DFT results

We ran PET-OMAD-S (machine-learned potential) on Si3Ge3N8 (R-3m) and found that its mean atomic volume is 9.1 Å³/atom. We ran PBE on Fe substituting for Mn in MnZrO3 (R3c) (1 in 8) and found that its net spin magnetic moment per cell is 1 μB and its maximum spin magnetic moment on a single atom is 3.955 μB. When Bi replacing Te (Bi_{Te}) (next to 3 W) in WMoTe4 (P-6m2) (1 in 16) is calculated with PBE, the calculated largest E_g near the Fermi energy is 0.541 eV and the calculated energy gap between occupied and unoccupied states is 0.000 eV. We ran PBE on the neutral Zr vacancy (V_{Zr}) in Zr2InC MAX phase (32-atom cell, from the pure elements) (remark: doubtful: it includes the strain energy of another functional's geometry) and found that its E_form is 5.23 eV. We ran PBEsol on BaCaZrTiO6 (F-43m) and found that its E_f is -3.27 eV/atom. We ran PET-OMat-S (machine-learned potential) on tetragonal BaNi2As2 (I4/mmm) and found that its E_f is -0.64 eV/atom. When Si5C (I-4m2) is calculated with PBE (remark: doubtful: it includes the strain energy of another functional's geometry), the E_f is 0.24 eV/atom. When CGeSi4 (Imm2) is calculated with LDA (remark: doubtful: it includes the strain energy of another functional's geometry), the E_f is 0.26 eV/atom. We ran MACE-MPA-0 (machine-learned potential) on the neutral B vacancy (V_{B}) (site 2 of 2) in LaLuRh6B4 (P6/mmm) (36-atom cell, from the pure elements) and found that its E_form is 0.87 eV. When CaZrPt6B (P4mm) is calculated with PBEsol, the lattice parameter along the a axis is 3.986 angstrom and the lattice parameter c is 8.856 angstrom. When HfZrN2 (P4/mmm) is calculated with LDA (remark: doubtful: it includes the strain energy of another functional's geometry), the E_f is -2.39 eV/atom. When KLaTi2O6 (Amm2) is calculated with PBE0, the calculated largest E_g near the Fermi energy is 4.084 eV and the calculated energy gap between occupied and unoccupied states is 4.084 eV. When Li2Zn2AsP (P-4m2) is calculated with PBE, the direction-averaged hole mass m_h (harmonic mean) is 0.166 m_e, the highest zone-center phonon frequency of the computed cell is 377.0 cm-1 and the formation energy referenced to the F-43m phases of LiZnP and LiZnAs is 5.282 meV per atom. We ran PBE on the h-TiAl2(010) surface (6.1 Å film) and found that its average nearest-neighbor distance is 2.741 angstrom, its height difference between the highest and lowest nuclei in the film is 4.227 angstrom and its shortest interatomic distance is 2.695 angstrom. We ran r2SCAN on BaSrTi2O6 (R3m) and found that its calculated VBM–CBM gap is 2.63 eV. As measured, BaSrTi2O6 (alloy, Pm-3m) has a band gap of 3.46 eV (film, optical absorption edge). When HfP (Fm-3m) is calculated with WC, the calculated VBM–CBM gap is 0.00 eV. When the (100) surface of stishovite (SiO2) (P42/mnm) (12.6 Å film) is calculated with LDA, the electron affinity is 4.10 eV. As measured, SiO2 (amorphous) has an electron affinity of 0.9 eV (298 K). We ran PBE on Ag (Fm-3m) and found that its electronic density of states near the Fermi level (within about 0.2 eV) is 0.275 states/eV per atom and its avg. Fermi velocity v_F is 13.91 10⁵ m/s. When a neutral Ru-on-Re antisite in ReRu (R-3m) (32-atom cell) is calculated with PBEsol, the electronic density of states near the Fermi level (within about 0.4 eV) is 0.960 states/eV per atom. When Al3PAs2 (P3m1) is calculated with PBE, the minimum optical phonon frequency ω_min at the Γ point (imaginary modes negative) is 68.10 cm-1. When the (010) surface of Nb2AsP (Imm2) (3.4 Å film) is calculated with optB88-vdW, the electron affinity is 4.98 eV. We ran revTPSS on ScInGa2O6 (R3) and found that its calculated VBM–CBM gap is 2.63 eV. When the Cu2GaAlO4(010) surface (C2/m) (5.9 Å film) is calculated with PBE, the calculated VBM–CBM gap is 0.97 eV. In the lab, bulk CuAl0.5Ga0.5O2 (alloy, R-3m) shows a band gap of 2.84 eV (optical absorption). We ran r2SCAN+D3(BJ)-ATM on TiPBr (P3m1) and found that its direction-averaged hole mass m_h (harmonic mean) is 0.967 m_e. When Sn3PbSSe2Te (Pmmm) is calculated with PBEsol, the highest zone-center phonon frequency of the computed cell is 155.7 cm-1. We ran PBEsol on the (100) surface of Ag2CoSn (P4/nmm) (8.2 Å film) and found that its electronic density of states near the Fermi level (within about 0.2 eV) is 0.882 states/eV per atom. We ran PET-OMat-S (machine-learned potential) on the CaGa2As2(11-20) surface (R-3m) (6.1 Å film) and found that its surface energy per unit area is 0.71 J/m2. When the rhombohedral Bi(11-20) surface (6.9 Å film) is calculated with PBE, the average nearest-neighbor distance is 2.956 angstrom, the height difference between the highest and lowest nuclei in the film is 4.296 angstrom and the shortest interatomic distance is 2.866 angstrom. We ran PBE on c-BP and found that its lattice parameter along the a axis is 4.548 angstrom, its mass density is 2.949 g/cm^3, its average nearest-neighbor distance is 1.970 angstrom and its shortest interatomic distance is 1.970 angstrom. Experiment gives it a = 4.53 Å (cubic) and a density of 2.9 g/cm³. When a neutral S vacancy in In2S3 (R-3c) (30-atom cell) is calculated with PBEsol, the average outward breathing displacement of the defect's nearest neighbours is -0.178 angstrom and the displacement d_max of the most displaced host atom is 0.579 angstrom. When the TaAsP(100) surface (C2/m) (12.1 Å film) is calculated with HSEsol, the work function is 4.86 eV. We ran PBEsol on GaVC2 (P63mc) (remark: doubtful) and found that its average ε_∞ is 20.22 and its orientationally averaged refractive index in the long-wavelength limit is 4.496.